Task: estimate the DFT-PBE result for Li₂BiNbO₆ (R3̄, rhombohedral) (4 GPa).
Answer: a-axis length 5.210 angstrom, c 14.31 angstrom, theoretical density 6.098 g/cm^3, nearest-neighbor distance averaged over all atoms 1.954 angstrom, shortest Nb nearest-neighbour distance 1.986 angstrom and longest Nb–X distance (X = first-shell neighbor) 1.986 angstrom

Q: What does DFT-HSE06 give for YScSi₂O₇ (C2, monoclinic)?
A: The calculated E_g^dir is 6.827 eV.

Task: estimate the DFT-PBEsol result for YGa₂Al₃N₆ (Cm, monoclinic).
Answer: electron effective mass m* 0.25 m_0

Q: What does DFT-PBEsol give for TiInO₃ (R3c, rhombohedral)?
A: The theoretical density is 6.194 g/cm^3, the nearest-neighbor distance averaged over all atoms is 2.002 angstrom, the a-axis length is 5.449 angstrom, the c is 13.18 angstrom and the mean distance between the indium site and the 6 closest atoms is 2.341 angstrom.

Q: What does DFT-PBEsol give for RbCuH₂O₂ (C2, monoclinic)?
A: The E_form is -0.97 eV atom⁻¹.

Task: estimate the PBE0 result for 3R-YCuO₂.
Answer: calculated E_g^dir 4.990 eV

Task: estimate the DFT-r2SCAN result for In3AlSb2As2 (C2) (+0.8% biaxial strain in the (100) plane).
Answer: cell volume per atom 30.3 Å³ per atom

Task: estimate the MS2 result for scandium arsenide (Fm3̄m, cubic) (in the HoAs lattice).
Answer: average DOS within approximately ±0.2 eV of the Fermi level 0.105 states/eV per atom

Q: What does DFT (LDA) give for Ni₂AlAs (Pmn2₁, orthorhombic) ((001) plane strained biaxially by +1.6%, remaining dimensions unchanged)?
A: The calculated electronic band gap is 0.00 eV.

Q: What does SevenNet-0+D3(BJ) (machine-learned potential) give for MgNb2O6 (P21212)?
A: The incompressibility is 138 GPa.

Q: What does DFT (LDA) give for CaHgOS (P6₃mc, hexagonal) (biaxial ε_∥ = +1.6%, (0001) plane)?
A: The E(ε) − E(0) is 3.438 meV per atom and the average in-plane stress (σ_xx + σ_yy)/2 (tensile > 0) is 1.794 GPa.

Q: What does SevenNet-0 (machine-learned potential) give for LaCdGa (P-6m2) (remark: without LO-TO splitting)?
A: The top zone-centre optical mode is 133 cm-1.

Q: What does DFT-r2SCAN give for LiZnAuSn (F4̄3m, cubic) (1.5 GPa)?
A: The average DOS within approximately ±0.2 eV of the Fermi level is 0.210 states/eV per atom and the ⟨v_F⟩ is 11.31 10⁵ m/s.

Task: estimate the DFT-r2SCAN result for Rb₂SnBrClI₄ (I4mm, tetragonal) (in the Cs₂SnBrClI₄ lattice).
Answer: electron effective mass m* 0.35 m_0

Task: estimate the DFT-PBEsol result for CdAuAlS₄ (R3m, rhombohedral).
Answer: theoretical density 5.295 g/cm^3, nearest-neighbor distance averaged over all atoms 2.433 angstrom, a-axis length 3.962 angstrom, c 32.15 angstrom and first-shell ⟨d⟩ at the S site 2.469 angstrom

Q: What does DFT-PBE give for Nb₅Ni₄As₄ (I4/m, tetragonal)?
A: The largest local spin magnetic moment μ_spin is 0.000 μ_B.

Q: What does PET-OMat-S (machine-learned potential) give for K₂PtSeS (Pmmm, orthorhombic) (biaxial ε_∥ = -2.4%, (001) plane)?
A: The E(ε) − E(0) is 9.292 meV per atom and the average in-plane stress (σ_xx + σ_yy)/2 (tensile > 0) is -2.414 GPa.

Q: What does DFT-PBE give for PdAuPb₄ (I422, tetragonal) (biaxial ε_∥ = +2.4%, (001) plane) (remark: doubtful)?
A: The E(ε) − E(0) is 6.111 meV per atom.

Task: estimate the DFT-PBE result for Nb₄V₂Ir₆Zn (R3̄m, rhombohedral).
Answer: magnetic moment 0.00 Bohr magnetons per atom

Task: estimate the PET-OMat-S (machine-learned potential) result for rutile-type silica (+3% uniaxial strain parallel to [100]).
Answer: cell volume per atom 8.2 Å³ per atom
In experiments on unstrained SiO2 (P42/mnm), the volume is 7.79 Å³/atom (diffraction).

Q: What does DFT (LDA) give for SnPt₂Te₆ (P3̄m1, trigonal)?
A: The calculated electronic band gap is 0.00 eV.

Q: What does DFT-HSE06 give for CsKMnF₄ (I4mm, tetragonal) (in the RbKMnF₄ lattice)?
A: The calculated electronic band gap is 4.46 eV.

Q: What does DFT-PBEsol give for In2Ga3As5 (I-4m2) (+1.5% uniaxial strain along [110])?
A: The E(ε) − E(0) is 1.071 meV per atom and the uniaxial stress (tension positive) is 0.951 GPa.

Q: What does DFT-r2SCAN give for D023 hafnium trialuminide (10 GPa)?
A: The cell volume per atom is 15.6 Å³ per atom.

Task: estimate the rev-vdW-DF2 result for GaB₇N₈ (Imm2, orthorhombic) (1.5 GPa).
Answer: cell volume per atom 9.4 Å³ per atom

Task: estimate the DFT-r2SCAN result for Na₄TiP₂O₉ (Cmme, orthorhombic) (+2% uniaxial strain parallel to [001]).
Answer: calculated electronic band gap 3.23 eV

Task: estimate the PET-OMat-S (machine-learned potential) result for TaNbWC3 (P-6).
Answer: cell volume per atom 11.9 Å³ per atom

Q: What does DFT-PBEsol give for KBiZr₂O₆ (C2/m, monoclinic) (biaxial ε_∥ = +1.5%, (010) plane)?
A: The calculated electronic band gap is 2.84 eV.

Q: What does DFT-r2SCAN give for bilayer iridate Sr₃Ir₂O₇ (Ccce, orthorhombic) (under uniaxial strain of +2% in the [100] direction, other dimensions fixed)?
A: The nearest-neighbor distance averaged over all atoms is 2.128 angstrom, the shortest O nearest-neighbour distance is 2.015 angstrom and the longest O–X distance (X = first-shell neighbor) is 2.031 angstrom.

Task: estimate the DFT-PBE result for Al3AsSb2 (P3m1) (+3% uniaxial strain along [11-20]).
Answer: a-axis length 4.279 angstrom, c 21.06 angstrom, theoretical density 3.896 g/cm^3, nearest-neighbor distance averaged over all atoms 2.591 angstrom, shortest As nearest-neighbour distance 2.500 angstrom and longest As–X distance (X = first-shell neighbor) 2.611 angstrom

Q: What does DFT-PBEsol give for Pd4In5Ga3 (P-43m)?
A: The cell volume per atom is 19.9 Å³ per atom.

Q: What does DFT-PBEsol give for MgSc2Al (Fm-3m)?
A: The cell volume per atom is 20.3 Å³ per atom.